Calculated properties

Q: What does DD-RSH-CAM with spin-orbit coupling give for monoclinic BiAsO4 [No. 15]?
A: The computed bandgap difference (lowest direct − fundamental, DD-RSH-CAM) is 0.08 eV.

Task: estimate the r2SCAN result for the (11-20) surface of Li2Mo3Se4 [R-3].
Answer: surface formation energy 0.90 J/m²

Q: What does r2SCAN+U give for triclinic V9Ni4O27 [No. 2] (remark: the magnetic order is undecided)?
A: The maximum local magnetic moment is 1.66 μ_B, the magnetization is 0.19 T and the magnetic energy difference ΔE = E_other − EFM (lowest-energy other order) is 0.0 meV per magnetic atom.

Q: What does HSE06 give for rhombohedral SnBa3SeS3 [No. 160]?
A: The computed smallest direct band-gap energy Eg,dir is 2.01 eV and the computed energy gap including spin-orbit interaction is 1.93 eV.

Q: What does r2SCAN give for trigonal Ti2MgN3 [No. 164]?
A: The net spin moment is 0.00 μB per atom.

Q: What does r2SCAN give for orthorhombic SiAs2?
A: The enthalpy of formation is -0.11 eV/atom.
In the lab, it shows a formation enthalpy of -11.1 kJ/mol (298 K, direct synthesis drop calorimetry).

Task: estimate the r2SCAN result for PbBi4Si5O18 [Pm].
Answer: net spin moment 0.00 μB per atom

Task: estimate the r2SCAN result for tetragonal AlFe2Mn2WVSi [No. 115].
Answer: net spin moment 0.00 μB per atom

Q: What does the study of a defect (r2SCAN, along one configuration coordinate) give for P at the S position in monoclinic Be2MgS3 [No. 9]?
A: The Huang-Rhys factor of the defect is 9.5 and the RT width of the acceptor PL band is 0.45 eV.

Task: estimate the r2SCAN result for monoclinic ZrSc3MgN5 [No. 8].
Answer: computed energy gap 0.79 eV

Q: What does band alignment (HSE06, as a correction to r2SCAN+rVV10) give for the (100) surface of Pb2UO5 [C2/c] (against: water)?
A: The HSE06 driving force for photocatalytic H₂ evolution at pH 7 is 1.10 eV, the VBM offset below the O₂/H₂O redox level at pH 7 (HSE06) is 0.78 eV and the lower of the HER and OER driving forces at pH 7 for the most stable facet (HSE06) is 0.78 eV.

Q: What does revTPSS give for hexagonal Ga2Ag3Pt5 [No. 187]?
A: The calculated density is 14.27 g/cm³ and the N(EF) is 0.46 per eV per atom.